Simulation summary

With vdW-DF-cx, we obtain for wurtz-stannite GaCd2AgS4 a formation energy of -0.56 eV/atom.

Calculations on 6H-ZnBa3Sb2O9 with r2SCAN+rVV10, corrected for spin-orbit coupling yield a formation energy of -2.40 eV/atom.

Experimentally, AlNi3 (Pm-3m) has a formation enthalpy of -160 kJ/mol (give or take 0.017, at room temperature, by solution calorimetry). With r2SCAN0, we obtain for γ′-AlNi3 a formation energy of -0.40 eV/atom.

When InI (Cmcm) is measured, the formation enthalpy is -27.8 kcal/mol (298 K). With MACE-MPA-0 (a learned potential that was trained on PBE), at its own relaxed structure and not DFT's, we obtain for InI (Cmcm) a formation energy of -0.48 eV/atom.

In the lab, MnSO4 (Cmcm) shows a formation enthalpy of -254.6 kcal/mol, or -1.8401 eV/atom (298 K, evaluated from literature data). With optB86b-vdW, we obtain for alpha-MnSO4 a formation energy of -1.51 eV/atom.

In experiments on Pt2Er (Fd-3m), the formation enthalpy is -323.3 kJ/mol (powder, direct synthesis calorimetry). With vdW-DF-cx, we obtain for Pt2Er Laves phase a formation energy of -1.12 eV/atom.

When Be2B (Fm-3m) is measured, the formation enthalpy is -16.7 kcal/mol (298 K). Calculations on antifluorite Be2B with DFT (r2SCAN) yield a formation energy of 0.05 eV/atom.

With PBE+D3, we obtain for KTiO(AsO4) (Pna21) a formation energy of -2.17 eV/atom.

With PET-OMATPES (a learned potential that was trained on r2SCAN), at its own relaxed structure and not DFT's, we obtain for Heusler SnHfRu2 (Fm-3m, cubic) a formation energy of -0.70 eV/atom.

Calculations on SnBa2CsS4Cl (P21/c, monoclinic) with DFT (PBE) yield a formation energy of -1.58 eV/atom.

In the lab, Al3Hf (I4/mmm) shows a formation enthalpy of -148 kJ/mol (powder, 300 K, high-temperature direct drop calorimetry). With PET-MAD (a learned potential that was trained on r2SCAN), at its own relaxed structure and not DFT's, we obtain for D023 Al3Hf a formation energy of -0.42 eV/atom.

With DFT-LDA, we obtain for TaCaO2N (Pmc21, orthorhombic) a formation energy of -2.76 eV/atom.

In experiments on SnS (Pnma), the formation enthalpy is -100 kJ/mol (298 K). Calculations on α-SnS (Pnma, orthorhombic) with PET-OMATPES (a learned potential that was trained on r2SCAN), at its own relaxed structure and not DFT's yield a formation energy of -0.47 eV/atom.

When GaN (P63mc) is measured, the formation enthalpy is -160 kJ/mol, or -0.85 eV/atom. With DFT (PBE), we obtain for wurtzite GaN a formation energy of -0.44 eV/atom.

Calculations on Ca4PrO10B3 (Cm, monoclinic) with B3LYP yield a formation energy of -3.25 eV/atom.

Calculations on InNaTe2 (I4/mcm, tetragonal) with vdW-DF-cx yield a formation energy of -0.57 eV/atom.

With DFT (PBEsol), we obtain for Sr2Si5N8 (Pmn21, orthorhombic) a formation energy of -1.31 eV/atom.

Calculations on Ag2KPS4 (I-42m, tetragonal) with DFT (r2SCAN) yield a formation energy of -0.60 eV/atom.

Measurements on RhLa (Cmcm) find a formation enthalpy of -113 kJ/mol (298 K, high temperature calorimetry). Calculations on RhLa (Cmcm, orthorhombic) with RPBE yield a formation energy of -0.72 eV/atom.

With rVV10, we obtain for Cu3Bi6S10I (Pnma, orthorhombic) a formation energy of -0.36 eV/atom.

With rev-vdW-DF2, we obtain for XA-type CoFe2Si a formation energy of -0.35 eV/atom.

As measured, K2Si2O5 (Cc) has a formation enthalpy of -2508.7 kJ/mol, or -2.889 eV/atom (monoclinic, 298 K). With vdW-DF-cx, we obtain for K2Si2O5 (Cc, monoclinic) a formation energy of -2.60 eV/atom.

Experimentally, YB4 (P4/mbm) has a formation enthalpy of -261.7 kJ/mol (UB4 type, 298 K, reaction calorimetry with Pt). Calculations on YB4 (P4/mbm, tetragonal) with DFT-LDA yield a formation energy of -0.64 eV/atom.

As measured, BaTe (Fm-3m) has a formation enthalpy of -269.6 kJ/mol. Calculations on rock-salt BaTe (Fm-3m) with HSE06+D3 yield a formation energy of -2.08 eV/atom.

As measured, IrSi (Pnma) has a formation enthalpy of -128 kJ/mol, or -0.661 eV/atom (298 K). With revPBE+D3, we obtain for MnP-type IrSi a formation energy of -0.79 eV/atom.

With PBE0, we obtain for LuCd4O(BO3)3 (Cm) a formation energy of -2.11 eV/atom.

In the lab, MnO (Fm-3m) shows a formation enthalpy of -384.9 kJ/mol, or -1.9948 eV/atom (298 K, nonstoichiometric compound). With rVV10, we obtain for manganosite (MnO) a formation energy of -1.39 eV/atom.

Measurements on CoZr2 (I4/mcm) find a formation enthalpy of -79.3 kJ/mol (by direct synthesis calorimetry). Calculations on CoZr2 (I4/mcm, tetragonal) with BEEF-vdW yield a formation energy of -0.24 eV/atom.

Experimentally, KO2 (I4/mmm) has a formation enthalpy of -284.93 kJ/mol (298 K). Calculations on CaC2-type KO2 with optB88-vdW yield a formation energy of -1.08 eV/atom.

With DFT (r2SCAN), we obtain for Bi2Ge3O9 (P63/m, hexagonal) a formation energy of -1.65 eV/atom.

Experiment gives NdB6 (Pm-3m) a formation enthalpy of -327 kJ/mol (at 298 K). Calculations on NdB6 (Pm-3m, cubic) with LAK yield a formation energy of -0.52 eV/atom.

Experiment gives V2O5 (Pmmn) a formation enthalpy of -1550 kJ/mol (298 K, Kubaschewski thermochemical tables). With revTPSS, we obtain for α-V2O5 (Pmmn, orthorhombic) a formation energy of -2.23 eV/atom.